DFT (r2SCAN) predicts that SrMo2Si2C (P4/mmm) has a calculated electronic band gap of 0.00 eV.

DFT (r2SCAN) predicts that Ac2TiO5 (Pnma) has a formation enthalpy of -3.60 eV atom⁻¹.

DFT (r2SCAN) gives alpha-calcium pentafluoroaluminate a magnetization M of 0.00 μB per atom.

DFT (r2SCAN) predicts that MgMo3 (P4/nmm) has a formation enthalpy of 0.15 eV atom⁻¹.

DFT (r2SCAN) predicts that WN2 (tungsten dinitride) (Pa-3) has a mean atomic volume of 10.3 Å³ per atom. Experiment gives WN2 (R-3m) a volume of 13.18 Å³/atom (diffraction).

r²SCAN+rVV10 gives BaCd4Al12Se9S12 (Fmm2) a shear modulus μ of 20 GPa and a Young's modulus E of 50 GPa.

r²SCAN+rVV10 predicts that BaGa (Cmcm) has a mass density of 5.03 g/cm^3, a cohesion energy of 3.08 eV atom⁻¹ and a density of states at the Fermi energy of 0.823 per eV per atom.

DFT (r2SCAN) gives RbKSnO3 (C2/c) a magnetization M of 0.00 μB per atom.

DFT (r2SCAN) gives TaNb2B4 (Immm) a mass density of 9.35 g/cm^3, a decomposition energy ΔE_d (compound minus competing phases) of 15 meV per atom, a cohesion energy of 7.34 eV atom⁻¹ and a density of states at the Fermi energy of 0.27 per eV per atom.

r²SCAN+rVV10 predicts that a (0001)-oriented CuCdZnTe3 surface (P-3m1) has a work function Φ of 6.06 eV.

r²SCAN+rVV10 gives a neutral S monovacancy in Ba2ScS3 (C2/m) a vacancy-induced Δμ_tot of 0.08 μ_B.

DFT (r2SCAN) predicts that Mo3Ge5 (P-4n2) has a mass density of 8.40 g/cm^3, a decomposition energy ΔE_d (compound minus competing phases) of 88 meV per atom, a cohesion energy of 4.59 eV atom⁻¹ and a density of states at the Fermi energy of 0.57 per eV per atom.